First-principles data

CsTeO$_2$F [Cm, no. 8]
functional: r²SCANh
volume per atom: 21.2 Å³ per atom

Cs2ZrF6 [P-3m1]
functional: HSE06
calculated minimum direct band gap: 9.18 eV

LiNiScV$_2$O$_8$ [Cm, no. 8]
functional: r²SCAN+U
D$_{calc}$: 3.74 g/cm3
ΔE vs. competing phases: 24 meV per atom

LiOsMoO6 [P321]
functional: r2SCAN
total magnetic moment per atom: 0.00 μ_B/atom

LiIrSi [Pnma, no. 62]
functional: r2SCAN
total magnetic moment per atom: 0.00 μ_B/atom

magnesium molybdate (MgMoO$_4$) [P3$_1$21, no. 152]
functional: evGW0
calculated energy band gap: 8.21 eV
measured: MgMoO4 (C2/m): optical gap = 4.97 eV (the energy at which the edge's Urbach tails converge, from 100 to 500 K, by optical absorption, on a single crystal)

MgV$_6$O$_7$ [R3m, no. 160]
functional: r²SCAN+U
ΔE$_f$: -2.19 eV atom⁻¹

Pd$_6$BeTl$_2$ [Fm$\bar{3}$m, no. 225]
functional: r2SCAN
D$_{calc}$: 12.27 g/cm3
ΔE vs. competing phases: 35 meV per atom

SiBrCl$_2$ [C2/m, no. 12]
functional: r²SCAN+D4
D$_{calc}$: 2.40 g/cm3
ΔE vs. competing phases: 23 meV per atom

Mn$_3$Si$_4$O$_{12}$ [P4/nbm, no. 125]
functional: r²SCAN+U+rVV10
max. atomic moment: 4.38 Bohr magnetons
magnetization: 0.00 T
energy of the lowest non-ferromagnetic order relative to the ferromagnetic state: -0.9 meV per magnetic atom

CrBO3 [Pnma], element: Li
functional: r²SCAN+U
calculated E$_g$ after Li filling: 2.54 eV

SrRh6As4 [I4/mmm]
functional: r2SCAN
ΔE$_f$: -0.70 eV atom⁻¹

W$_2$CoB$_2$ [Immm, no. 71], spin-paired calculation
functional: r2SCAN
volume per atom: 10.2 Å³ per atom
measured: W2CoB2 (Immm): volume = 10.26 Å³/atom (diffraction)

RbZnP [P6$_3$/mmc, no. 194]
functional: HSE06
calculated energy band gap: 1.50 eV

Zn$_3$Ta$_2$O$_8$ [C2/c, no. 15]
functional: r2SCAN
D$_{calc}$: 7.16 g/cm3
ΔE vs. competing phases: -1 meV per atom
cohesive energy E$_c$: 5.75 eV atom⁻¹

Na$_{10}$Hg$_2$O$_7$ [C2, no. 5]
functional: r2SCAN
volume per atom: 15.2 Å³ per atom

BiCdO$_2$Br [I4mm, no. 107]
functional: r²SCAN+rVV10
D$_{calc}$: 7.66 g/cm3
ΔE vs. competing phases: 46 meV per atom
cohesive energy E$_c$: 3.45 eV atom⁻¹

Ag$_3$Co$_2$F$_7$ [Fmm2, no. 42]
functional: r²SCAN+U
volume per atom: 13.4 Å³ per atom

barium zirconium borate (BaZr(BO$_3$)$_2$) [R$\bar{3}$m, no. 166]
functional: r2SCAN
ΔE$_f$: -3.17 eV atom⁻¹

CoMnSe2 [I-42d]
functional: r2SCAN
total magnetic moment per atom: 0.50 μ_B/atom

half-Heusler HoPtBi
functional: PBE
D$_{calc}$: 12.44 g/cm3
ΔE vs. competing phases: -165 meV per atom
N(E$_F$): 0.04 per eV per atom

Mn$_3$CrO$_8$ [P$\bar{3}$m1, no. 164]
functional: r²SCAN+rVV10
total magnetic moment per atom: 0.08 μ_B/atom

NaRhGeO$_4$ [P$\bar{6}$, no. 174]
functional: r²SCAN, at 300 K with vibrations
equilibrium volume at room temperature (r2SCAN + phonons): 10.23 Å³ per atom

Ti$_5$VGa$_2$ [Fmmm, no. 69]
functional: PBEsol
total magnetic moment per atom: 0.00 μ_B/atom